DFT results

Q: What does PBEsol give for WHfO₅ (Pm) (remark: doubtful: the cell's symmetry or starting geometry may have kept it from a lower structure)?
A: The computed minimum vertical band gap is 1.637 eV.

Q: What does PET-OMat-S (machine-learned potential) give for CuAg₂Co (Pmm2)?
A: The min. optical phonon freq. at Γ (imag. as negative) is 71.90 cm^-1.

Task: estimate the r2SCAN+rVV10 result for Ba2HfSi2O8 (P4bm) (remark: doubtful).
Answer: directionally averaged hole effective mass (harmonic mean) 4.591 m₀

Task: estimate the LAK result for ordered W₀.₅Mo₀.₅O₃ (P4/nmm) (remark: doubtful: it includes the strain energy of another functional's geometry).
Answer: heat of formation -2.27 eV/atom

Q: What does PBEsol give for FeGe₂ (Fmmm) (biaxial ε∥ = -2%, (110) plane)?
A: The lattice constant a is 4.785 Å, the b lattice parameter is 8.325 Å, the unit-cell edge length c is 8.082 Å, the ρ is 8.298 g/cm3, the average nearest-neighbor distance ⟨dNN⟩ is 2.461 Å and the distance from iron to the closest atom in its first coordination shell is 2.393 Å.
Measurements on unstrained FeGe2 (tetragonal, I4/mcm) find a density of 7.7 g/cm³.

Task: estimate the PBE result for PdRuSi₄ (R3̄m).
Answer: N(E) within ~0.4 eV of EF 0.347 states/eV per atom

Q: What does GFN1-xTB (tight binding) give for 3R-MoS₂ (R3m) (uniaxially strained by +3.6% along [112̄0]) (remark: doubtful: it relaxed to a cell whose proportions differ from the given one's by over 8%)?
A: The strain energy is 8.898 meV per atom and the σ (uniaxial, tension positive) is 4.304 GPa.

Q: What does PBE give for cubic antiperovskite SnCa₃O (applied [001]–[110] shear of +2.4%)?
A: The computed electronic band gap is 0.00 eV.

Task: estimate the LDA result for GeBiSbSe4 (I-4m2) (at 6 GPa).
Answer: computed electronic band gap 0.00 eV

Task: estimate the PBE result for Ca₄NSbBr₂ (I4̄m2).
Answer: computed electronic band gap 1.40 eV

Task: estimate the PET-OMAD-S (machine-learned potential) result for CdZnSn2O6 (R3) (-0.5% uniaxial strain along [11-20]).
Answer: average volume per atom 12.1 Å^3/atom

Task: estimate the PBE+U result for Tl3VF8 (Cmcm).
Answer: magnetization M 0.00 μ_B/atom

Q: What does PBEsol give for AlCrTiC (P3̄m1) (biaxial ε∥ = +1%, (0001) plane)?
A: The N(E) within ~0.2 eV of EF is 0.468 states/eV per atom.

Task: estimate the PBEsol result for ordered Sn₀.₅Si₀.₅C (R3m) (remark: without LO-TO splitting).
Answer: highest-frequency Γ mode without LO–TO splitting 806 cm^-1

Task: estimate the PBE+D3(BJ) result for 2H-InCuO₂.
Answer: computed electronic band gap 0.24 eV

Q: What does PBE give for Au₇Cr₁₆Sc₆ (Fm3̄m)?
A: The lattice constant a is 12.63 Å.

Q: What does PBEsol give for TiHfSr₃O₇ (I4mm) (uniaxially strained by -1.5% along [001])?
A: The average strain perpendicular to the loading direction is 0.344 %.

Task: estimate the PBEsol result for rock-salt CrN (Fm-3m) (remark: not the ground state).
Answer: ΘD (elastic) 634.0 K

Q: What does mBJ give for matlockite-type BaFI (uniaxially strained by -0.8% along [100])?
A: The electron band mass is 0.53 m₀.

Task: estimate the SCAN result for VTi₃O₈ (C2/m) (remark: doubtful: it includes the strain energy of another functional's geometry).
Answer: heat of formation -3.22 eV/atom

Task: estimate the PW91 result for ordered Hf₀.₅Ti₀.₅O₂ (P4̄m2).
Answer: computed electronic band gap 2.35 eV
As measured, Hf0.5Ti0.5O2 (orthorhombic, Pbcn) has an optical gap of 3.42 eV (film, as deposited, indirect allowed transition, XPS Hf:Ti 0.48:0.52, optical absorption).

Task: estimate the PBEsol result for Mo₃W₄ (C2/m) (uniaxially strained by +1.5% along [001]).
Answer: N(E) within ~0.2 eV of EF 0.532 states/eV per atom, strain energy 3.282 meV per atom and σ (uniaxial, tension positive) 4.911 GPa

Q: What does r2SCAN give for TaScO₄ (Cmmm) (at the lattice parameters of VTaO₄)?
A: The computed electronic band gap is 3.09 eV.

Task: estimate the rigid-ion Morse (force field) result for hexagonal BaTiO3 (P63/mmc) (-1% biaxial strain in the (0001) plane).
Answer: strain energy 2.703 meV per atom and mean biaxial stress (tension positive) -3.317 GPa

Task: estimate the PBE result for GdB₆ (Pm3̄m) (at the lattice parameters of LaB₆) (remark: doubtful).
Answer: N(E) within ~0.2 eV of EF 0.317 states/eV per atom and spin polarization around the Fermi energy -70.77 %

Task: estimate the PET-OMAD-S (machine-learned potential) result for GaInNSb (Pmc2₁) (uniaxially strained by -2% along [001]).
Answer: strain energy 2.835 meV per atom and σ (uniaxial, tension positive) -2.111 GPa

Task: estimate the PET-OMAD-S (machine-learned potential) result for B1 CsH.
Answer: average volume per atom 30.6 Å^3/atom
Experimentally, it has a volume of 32.40 Å³/atom (diffraction).

Task: estimate the PBEsol result for Co₂FeMn (P4mm) (uniaxial ε_[100] = +1%, ε⊥ = 0) (remark: doubtful).
Answer: magnetization M 0.71 μ_B/atom

Task: estimate the PET-MAD-S 1.6 (machine-learned potential) result for GaCu₂Sr (R3̄m) (uniaxially strained by -1% along [0001]).
Answer: average volume per atom 20.5 Å^3/atom
Experiment gives unstrained GaCu2Sr (R-3m) a volume of 20.96 Å³/atom (diffraction).

Q: What does PBEsol give for V₂Cs₄S₅ (Cm) (biaxial ε∥ = -1.6%, (010) plane)?
A: The average volume per atom is 38.9 Å^3/atom.

Task: estimate the optB86b-vdW result for Cr₂ZrN₃ (P3̄m1) (at the lattice parameters of ZrTi₂N₃).
Answer: computed electronic band gap 0.00 eV

Q: What does r2SCAN give for PdNi₃ (P6̄m2)?
A: The N(E) within ~0.2 eV of EF is 1.699 states/eV per atom, the avg. Fermi velocity vF is 2.193 10⁵ m/s, the spin polarization around the Fermi energy is -81.64 % and the maximum local spin moment is 0.821 μ_B.